DFT results

With PET-OMat-S (machine-learned potential), we obtain for tetragonal Rb<sub>2</sub>Cu<sub>2</sub>TiS<sub>4</sub> (space group P4<sub>2</sub>/mcm) an atomic volume of 23.6 Å³ per atom. Experiment gives it a volume of 22.95 Å³/atom (153 K, diffraction).
Calculations on triclinic C<sub>2</sub>H<sub>8</sub>ClN<sub>5</sub>O (space group P-1) (at 2 GPa) with rVV10 yield an atomic volume of 8.6 Å³ per atom. Experimentally, C2H8ClN5O (P-1) at ambient pressure has a volume of 9.67 Å³/atom (120 K, diffraction).